Computed values

Calculations on the (10$\bar{1}$0) face of hexagonal ZnV$_{2}$N (#194) (9.9 Å thick film) with DFT (r2SCAN) yield a density of states within about 0.2 eV of the Fermi level of 0.564 states/eV per atom.
Calculations on neutral Zr on the Ta site (Zr$_\text{Ta}$) in rhombohedral TaZr$_{3}$N$_{4}$ (#166) (pure-element reservoirs, 32-atom supercell) with DFT-PBEsol yield a defect formation energy of -1.6 eV.
With DFT (LDA), we obtain for a neutral vacant Si site (Va$_\text{Si}$) in monoclinic K$_{3}$SiTe$_{3}$ (#12) (pure-element reservoirs, 28-atom supercell) a defect formation energy of 2.8 eV.
With mBEEF, we obtain for the (010) face of orthorhombic RuHfSi (#62) (8.1 Å thick film) a density of states within about 0.2 eV of the Fermi level of 0.682 states/eV per atom.
With HISS, we obtain for the (11$\bar{2}$0) face of rhombohedral ordered In$_{0.25}$Al$_{0.75}$P$_{0.25}$As$_{0.75}$ (#160) (8.1 Å thick film) an ionization potential of 6.1 eV.
With AM05, we obtain for the (101) face of tetragonal Pt$_{5}$MoV$_{4}$ (#123) (10.6 Å thick film) a work function of 4.3 eV.
Calculations on a (100) film of WRh2Co (about 8 Å thick ({0001} on the underlying hexagonal axes), with Ir for the outermost Co) with hybrid DFT (HSE06) yield a net moment of 0.3 μB per atom.
With PBEsol+SOC, we obtain for the (001) face of monoclinic Ni$_{5}$Pt$_{6}$Mn (#10) (6.5 Å thick film) a net moment of 0.6 μB per atom.
In the lab, IrGe (Pnma) shows a formation enthalpy of -66.21 kJ/mol (direct synthesis calorimetry). Calculations on orthorhombic IrGe (#62) with hybrid DFT (HSE06) (remark: doubtful: it includes the strain energy of another functional's geometry) yield an energy of formation of -0.4 eV per atom.
With DFT-PBEsol, we obtain for a neutral vacant S site (Va$_\text{S}$) in orthorhombic Ni$_{3}$Cs$_{2}$S$_{4}$ (#69) (pure-element reservoirs, 36-atom supercell) a defect formation energy of 2.4 eV.
Calculations on cubic InNiRhMg (#216) with PET-OMat-S (machine-learned potential) yield a shear modulus (Hill average) of 36.03 GPa, a Young's modulus (Hill average) of 98.38 GPa, an elastic constant C11 of 135.7 GPa, an elastic constant C12 of 114.9 GPa, an elastic constant C44 of 77.05 GPa and a Poisson's ratio (Hill average) of 0.365.
Calculations on a neutral vacant S site (Va$_\text{S}$) (4-fold site) in tetragonal AuHf$_{4}$S$_{8}$ (#119) (pure-element reservoirs, 26-atom supercell) with r2SCAN+rVV10 (remark: doubtful: it includes the strain energy of another functional's geometry) yield a defect formation energy of 2.0 eV.
With DFT-PBEsol, we obtain for the (100) face of tetragonal Co$_{8}$Fe (#139) (3.7 Å thick film) a work function of 4.5 eV.
Calculations on a (010)-oriented slab of Ga$_{3}$NiMg$_{2}$ (film thickness ~8 Å, plane indexed on the ordered lattice, Cd replacing the outermost Mg atoms) with DFT (r2SCAN) yield a work function of 4.2 eV.
With MACE-MPA-0 (machine-learned potential), we obtain for rhombohedral BeNaKGeCl$_{6}$ (#146) an energy of formation of -1.5 eV per atom.
Calculations on the (010) surface of V3Mo2Ru (Cmmm) (12.8 Å film) with r2SCAN+D3(BJ)-ATM yield a density of states within about 0.2 eV of the Fermi level of 0.727 states/eV per atom.
Calculations on the (110) face of monoclinic Ni$_{3}$La$_{2}$Si$_{2}$ (#12) (10.4 Å thick film) with hybrid DFT (HSE06) yield a computed band gap of 0.0 eV.
With hybrid DFT (HSE06), we obtain for the (100) surface of In6Ga2Bi (C2/m) (9.6 Å film) a work function of 3.9 eV.
With DFT (LDA), we obtain for the (11-20) surface of RbK3Na2As2 (P3m1) (5.3 Å film) an ionization potential of 2.5 eV.
With hybrid DFT (HSE06), we obtain for orthorhombic SnGaIrCa (#36) a density of states within about 0.2 eV of the Fermi level of 0.383 states/eV per atom.
Calculations on a Sn-for-As substitution (Sn$_\text{As}$) in trigonal Ca$_{2}$AsI (#156) (with 11.1% tin) with DFT-PBEsol yield a computed widest gap near the Fermi level of 1.014 eV and a computed gap between filled and empty levels of 0.000 eV.
Calculations on orthorhombic Ga$_{3}$Cu$_{4}$AgCa$_{2}$ (#21) with DFT (LDA) yield a density of states within about 0.4 eV of the Fermi level of 0.440 states/eV per atom.
With TASK, we obtain for tetragonal ordered Sn$_{0.25}$Ge$_{0.5}$Si$_{0.25}$C (#82) an onset of strong absorption (10 per μm) of 4.481 eV, a reflectance at 589 nm of 21.59 %, a refractive index at 589 nm of 2.736, an extinction coefficient at 589 nm of 0.000, a refractive index at 193 nm of 4.006 and an extinction coefficient at 193 nm of 1.772.
With DFT-PBEsol, we obtain for Sb substituting for S (site 2 of 3) in Cu2MnSiS4 (Pmn21) (1 in 16) a substitution energy of 2.5 eV.